DFT results

DFT-LDA run on face-centered cubic Pt (110) surface, 7.0 Å thick film finished: E_vac − EF = 5.49 eV [experiment: work function = 5.4 eV ((110) face)]
r²SCAN+rVV10 run on FeSe4Ta (Cm), isolated sheet, 4-layer (remark: doubtful) finished: E_vac − EF = 5.05 eV
GGA-PBEsol run on AgAlCo4Ti2 (100) surface (Cmmm), 12.1 Å thick film finished: E_vac − EF = 4.53 eV
vdW-DF-C09 run on AuCu4 (R-3m), (10-11) surface, 9.2 Å film finished: E_vac − EF = 4.72 eV
LAK run on c-BP (110) surface, 4.8 Å thick film finished: E_vac − EF = 6.09 eV
GGA-PBEsol run on Te, (100) film, about 11 Å thick, with Se for the outermost Te (remark: doubtful) finished: E_vac − EF = 5.01 eV
DFT-LDA run on BaSnGe2 (Cmcm), (001) surface, 5.2 Å film finished: E_vac − EF = 3.06 eV
DFT-LDA run on S2Se2TaZr (Pm), isolated sheet, 3-layer (remark: doubtful) finished: E_vac − EF = 5.42 eV
GGA-PBE run on orthorhombic PtSi (Pnma), (001) surface, 9.0 Å film finished: E_vac − EF = 4.80 eV [experiment: PtSi (Pnma): work function = 5.4 eV (approximate mid-value of reported values)]
PBE+D3(BJ) run on BiClInP (R3m), isolated sheet, 2-layer (remark: doubtful) finished: E_vac − EF = 5.40 eV
DFT-LDA run on Y2Ni2SiTe (R3m), (11-20) surface, 6.4 Å film finished: E_vac − EF = 3.68 eV
GGA-PBEsol run on HfMoN2 (100) surface (Pnnm), 5.0 Å thick film finished: E_vac − EF = 4.18 eV
rev-vdW-DF2 run on AlSc2 (11-20) surface (P6_3/mmc), 4.9 Å thick film finished: E_vac − EF = 3.62 eV
revPBE run on BiSbSTe2, P substituting for Te (next to 2 Bi and 1 Sb) in a sheet, 12.5% P (remark: doubtful) finished: E_vac − EF = 4.43 eV
RPBE run on CNb, film, in (110) orientation,, ~13 Å thick finished: E_vac − EF = 3.70 eV
GGA-PBE run on NTa (10-10) surface (P-62m), 6.0 Å thick film finished: E_vac − EF = 3.68 eV [experiment: NTa (phase not stated): work function = 4.3 eV (film, approximate, gate metal)]